DFT results

Task: estimate the GGA-PBE result for cubic rhenium(VI) oxide [Pm-3m, No. 221] (remark: without LO-TO splitting).
Answer: top optical phonon 682 cm⁻¹

Task: estimate the GGA-PBE result for orthorhombic O4 Ti1 W1 [Cmmm, No. 65] (+2% biaxial strain in the (010) plane).
Answer: volume 11 Å³ per atom

Task: estimate the DFT-LDA result for tetragonal Cu1 Mn1 Zn2 [P4/mmm, No. 123].
Answer: theoretical band gap 0.0 eV

Task: estimate the GGA-PBE result for orthorhombic Hf1 O8 Zr3 [Pmm2, No. 25] (-1.6% biaxial strain in the (100) plane) (remark: without LO-TO splitting).
Answer: top optical phonon 684 cm⁻¹

Q: What does DFT-LDA give for orthorhombic Hf2 O6 Sn1 [Immm, No. 71]?
A: The theoretical band gap is 1.9 eV.

Q: What does PET-OMat-S (machine-learned potential) give for Mn2PtNi5 [Cmmm] (-1% uniaxial strain along [100])?
A: The volume is 12 Å³ per atom.

Q: What does r²SCAN give for orthorhombic Li1 O5 P1 V1 [Aem2, No. 39]?
A: The net moment is 0.1 μB per atom.

Q: What does PW91 give for orthorhombic Fe1 Ir1 Ni1 Pd1 [Pmmm, No. 47]?
A: The net moment is 1.2 μB per atom.

Q: What does GGA-PBEsol give for orthorhombic Ir2 Nb1 O8 Ru1 [Imm2, No. 44]?
A: The longest distance from O to its first shell of neighbours is 2.059 Å.

Q: What does HSE06@PBE give for tetragonal CaWO<sub>4</sub> (calcium tungsten oxide) [I4<sub>1</sub>/a, No. 88]?
A: The theoretical band gap is 5.8 eV.

Q: What does GGA-PBE give for hexagonal Al1 In1 Te3 [P6<sub>3</sub>/mmc, No. 194]?
A: The energy of formation is -0.2 eV per atom.

Q: What does DFT-LDA give for 2H-molybdenum(IV) telluride [P6<sub>3</sub>/mmc, No. 194] (+0.75% biaxial strain in the (0001) plane)?
A: The mean electron mass is 0.51 electron masses.

Q: What does GGA-PBE give for trigonal B1 C2 V1 [P3m1, No. 156]?
A: The density of states within about 0.2 eV of the Fermi level is 0.454 states/eV per atom.

Task: estimate the GFN1-xTB (tight binding) result for monoclinic S8 Ta1 W3 [Cm, No. 8] (-2% biaxial strain in the (100) plane).
Answer: density of states within about 0.4 eV of the Fermi level 0.337 states/eV per atom, energy relative to the unstrained cell 9.662 meV/atom and mean in-plane stress, positive in tension -4.904 GPa

Task: estimate the GGA-PBE result for monoclinic Ge1 Pd1 Pt1 [Pm, No. 6] (-1.6% biaxial strain in the (010) plane).
Answer: lattice constant a 6.634 Å, lattice constant b 3.636 Å, lattice constant c 6.671 Å, density 13.33 g/cm³, mean distance to the nearest neighbour 2.522 Å and shortest distance from Pt to its first shell of neighbours 2.462 Å

In the lab, AlSb (F-43m) shows a smallest direct gap of 2.22 eV.
Q: What does GW (G₀W₀@PBE) give for AlSb (aluminium antimonide)?
A: The theoretical smallest direct gap is 2.245 eV.